Young's modulus, by material and method

### T2-Mo5SiB2
| source | value | notes |
|---|---|---|
| DFT-PBE | 364 GPa | calculated |
| DFT-r2SCAN | 394 GPa | calculated |
| measured | 383 GPa | single crystal, isotropic average of single-crystal elastic constants |
| measured | 390.3 GPa | nanoindentation |

### perovskite BaZrS3
| source | value | notes |
|---|---|---|
| DFT-r2SCAN | 94 GPa | calculated |
| PET-OMAD-S (machine-learned potential) | 74.57 GPa | calculated |
| DFT-PBEsol | 79.74 GPa | calculated |
| r2SCAN+rVV10 | 95 GPa | calculated |
| measured | 84.2 GPa | single crystal, nanoindentation |

### GdB4 (P4/mbm)
| source | value | notes |
|---|---|---|
| DFT-r2SCAN | 362 GPa | calculated |
| DFT-PBE | 343 GPa | calculated |
| measured | 380 GPa | - |

### black P
| source | value | notes |
|---|---|---|
| DFT-r2SCAN | 44 GPa | calculated |
| measured | 46 GPa | black phosphorus, suspended few-layer flakes 4-30 nm thick, in high vacuum, AFM nanoindentation |

### BaGa4Se7 (Pc)
| source | value | notes |
|---|---|---|
| DFT-r2SCAN | 39 GPa | calculated |
| r2SCAN+rVV10 | 45 GPa | calculated |
| measured | 57.6 GPa | single crystal, 289.85 K, nanoindentation |

### CoAl2O4 (Fd-3m)
| source | value | notes |
|---|---|---|
| r2SCAN+U+rVV10 | 259 GPa | calculated |
| DFT-r2SCAN | 256 GPa | calculated |
| r2SCAN+rVV10 | 255 GPa | calculated |
| DFT-HSE06 | 263 GPa | calculated |
| r2SCAN+U | 260 GPa | calculated |
| measured | 285 GPa | ceramic, 298 K, extrapolated to zero porosity |

### orthorhombic Ni2Si
| source | value | notes |
|---|---|---|
| DFT (LDA) | 199 GPa | calculated |
| DFT-PBE | 167 GPa | calculated |
| DFT-r2SCAN | 194 GPa | calculated |
| DFT-HSE06 | 181 GPa | calculated |
| PBE0 | 214 GPa | calculated |
| measured | 160.88 GPa | - |

### rock-salt TiC (Fm-3m)
| source | value | notes |
|---|---|---|
| DFT-PBEsol | 461 GPa | calculated |
| PBE0 | 505 GPa | calculated |
| DFT-PBE | 435.6 GPa | calculated |
| DFT-HSE06 | 496 GPa | calculated |
| r2SCAN+D4 | 473 GPa | calculated |
| measured | 450 GPa | fcc |
| measured | 430 GPa | 298 K |
| measured | 462 GPa | 298 K, average value |
| measured | 470 GPa | fcc |

### tetrahedrite Cu12Sb4S13
| source | value | notes |
|---|---|---|
| BLYP | 38.9 GPa | calculated |
| vdW-DF2 | 42.1 GPa | calculated |
| BEEF-vdW | 35.9 GPa | calculated |
| measured | 34 GPa | tetrahedrite |

### Ni3Sn4 (C2/m)
| source | value | notes |
|---|---|---|
| DFT-HSE06 | 142 GPa | calculated |
| DFT-PBE | 123 GPa | calculated |
| DFT-r2SCAN | 143 GPa | calculated |
| DFT (LDA) | 152 GPa | calculated |
| DFT-PBEsol | 143 GPa | calculated |
| measured | 133.3 GPa | 293 K, static compression test |
| measured | 136 GPa | - |
| measured | 135.3 GPa | - |

### orthorhombic MgSiN2 (Pna21)
| source | value | notes |
|---|---|---|
| DFT (LDA) | 272 GPa | calculated |
| DFT-PBE | 261 GPa | calculated |
| DFT-r2SCAN | 284 GPa | calculated |
| DFT-PBEsol | 260 GPa | calculated |
| DFT-HSE06 | 285 GPa | calculated |
| measured | 281 GPa | ceramic |

### CsCl (Pm-3m)
| source | value | notes |
|---|---|---|
| PET-MAD-S 1.6 (machine-learned potential) | 54.45 GPa | calculated |
| DFT (LDA) | 35.79 GPa | calculated |
| PBE+D3(BJ) | 25.26 GPa | calculated |
| measured | 25 GPa | cubic, polycrystal, 293 K |
| measured | 25.17 GPa | CsCl structure, polycrystal, 298 K, Voigt-Reuss-Hill average of single-crystal constants, from single-crystal elastic constants |

### bcc Cr
| source | value | notes |
|---|---|---|
| DFT (LDA) | 350.7 GPa | calculated |
| DFT-HSE06 | 219 GPa | calculated |
| DFT-PBEsol | 347.6 GPa | calculated |
| rev-vdW-DF2 | 325 GPa | calculated |
| DFT-r2SCAN | 266 GPa | calculated |
| measured | 279 GPa | bcc |
| measured | 280 GPa | 293 K |

### wurtzite CdSe (P63mc)
| source | value | notes |
|---|---|---|
| PBE0 | 44.2 GPa | calculated |
| DFT-PBE | 39.74 GPa | calculated |
| DFT-HSE06 | 43.9 GPa | calculated |
| DFT-r2SCAN | 40.69 GPa | calculated |
| PBEsol+D3(BJ) | 37.44 GPa | calculated |
| measured | 41 GPa | polycrystal, 298 K |

### hcp Ru
| source | value | notes |
|---|---|---|
| DFT (LDA) | 552.3 GPa | calculated |
| PBE0 | 593 GPa | calculated |
| DFT-PBEsol | 538 GPa | calculated |
| DFT-r2SCAN | 520 GPa | calculated |
| DFT-HSE06 | 578 GPa | calculated |
| measured | 414 GPa | static |
| measured | 422 GPa | annealed |
| measured | 432 GPa | hcp |

### B2 FeRh
| source | value | notes |
|---|---|---|
| PET-OMat-S (machine-learned potential) | 136.9 GPa | calculated |
| DFT (LDA) | 199.3 GPa | calculated |
| DFT-PBE | 205.1 GPa | calculated |
| DFT-PBEsol | 230.1 GPa | calculated |
| optB88-vdW | 195.3 GPa | calculated |
| measured | 170 GPa | measured Young's modulus |